Simulation summary

Formula	Symmetry	Case	Method	Remark	Result	experimental value
Zn4Pb3SiAs8	C2	-	PBEsol	-	heat of formation -0.02 eV per atom	-
Hf2CAs	P63/mmc	-	PBEsol	-	incompressibility 181 GPa	-
Ni3In2Bi	P63/mmc	-	LDA	doubtful: it includes the strain energy of another functional's geometry	configurational energy (P-6m2 ordering taken as zero) 7.898 meV atom⁻¹	-
Al4CO4	Cmc21	-0.5% uniaxial strain along [100]	HSE06	-	lowest photon energy hν with α ≥ 10 μm⁻¹ 6.361 eV; spectral reflectance at 589 nm 7.204 %; refractive index n (λ = 589 nm) 1.734; k (589 nm) 0.000; refractive index n (λ = 193 nm) 2.096; k (193 nm) 0.157	unstrained Al4CO4 (orthorhombic): refractive index = 2.01 (at 589 nm, greatest principal value)
MgCu2SiS4	Pmn21	-0.75% biaxial strain in the (100) plane	LDA	-	calculated bandgap 1.94 eV	unstrained MgCu2SiS4 (Pmn21): band gap = 3.2 eV (powder, UV/Vis/NIR diffuse reflectance)
ordered Na2Al0.5Ga0.5F5	C2/m	+1.8% shear strain between [100] and [010]	CAM-B3LYP	-	calculated bandgap 11.32 eV	-
cubic spinel cadmium indate	-	at 8 GPa	HSE06	-	lattice parameter a 9.063 Å; theoretical density 7.246 g/cm³; mean nearest-neighbour distance 2.157 Å; shortest bond length from O to its first coordination sphere 2.156 Å; longest center-to-vertex distance in the O coordination polyhedron 2.163 Å; (V − V0)/V0 -4.727 %	CdIn2O4 (spinel, Fd-3m) at ambient pressure: a = 9.115 Å, density = 6.92 g/cm³ (powder)
YScAl2N4	I-4m2	-	PBEsol	-	volume per atom 10.9 A^3/atom	-
BaPb3	R-3m	+0.8% biaxial strain in the (0001) plane	r²SCAN	-	volume per atom 34.6 A^3/atom	-
ordered ZnPbAs1.5P0.5	C2	-	PET-OMat-S (machine-learned potential)	-	volume per atom 26.9 A^3/atom	-
Hf4Zn2Ga5	P2/m	-	r²SCAN+SOC	doubtful: it includes the strain energy of another functional's geometry	heat of formation -0.40 eV per atom	-
C4N5S3	P-1	at 1 GPa	rVV10	-	volume per atom 12.9 A^3/atom	C4N5S3 (P-1) at ambient pressure: volume = 13.91 Å³/atom (293 K, diffraction)
Ta5Cr2	C2/m	-	r²SCAN+rVV10	-	DOS near EF (about ±0.2 eV) 0.909 states/eV per atom	-
PtCu2Al3	P-3m1	-	PET-OMat-S (machine-learned potential)	-	heat of formation -0.48 eV per atom	-
Sc3Li4	I4/mmm	-	r²SCAN	-	incompressibility 29 GPa	-
La6Co2Pt	P-31m	-	PBEsol	-	frequency of the lowest Γ-point optical mode (negative values denote imaginary frequencies) 34.96 cm⁻¹	-
La2BiTe	Pmmn	-	HSE06	-	calculated bandgap 0.00 eV	-
LaCdPO	R-3m	-	r²SCAN	-	theoretical density 6.064 g/cm³; mean nearest-neighbour distance 2.454 Å; lattice parameter a 4.192 Å; length of lattice vector c 32.20 Å; mean distance between the cadmium site and the 4 closest atoms 2.637 Å	-
IrRhZnAl	P42/mmc	-	r²SCAN	-	theoretical density 12.06 g/cm³; mean nearest-neighbour distance 2.588 Å	-
ZrPtS4	P2/m	-	r²SCAN+D3(BJ)	-	shortest bond length from Zr to its first coordination sphere 2.554 Å; longest center-to-vertex distance in the Zr coordination polyhedron 2.556 Å	-
simple cubic barium bismuthate	-	-	TM	doubtful: the cells may differ in a second way, such as a distortion that only some of them made, so their differences needn't come from the stated change	DOS near EF (about ±0.4 eV) 0.148 states/eV per atom	-
CrGeAl2	I4/mmm	at 20 GPa	r²SCAN	-	net magnetization 0.00 μB/atom	-
BiAs2InSe2Te4	Pm	-1.5% biaxial strain in the (001) plane	r²SCAN+rVV10	-	lattice parameter a 7.230 Å; b-axis length 4.032 Å; length of lattice vector c 20.03 Å; theoretical density 6.567 g/cm³; mean nearest-neighbour distance 2.769 Å; shortest bond length from Bi to its first coordination sphere 2.836 Å	-
BaLa2Hg4	Immm	-	SevenNet-l3i5 (machine-learned potential)	-	volume per atom 32.9 A^3/atom	-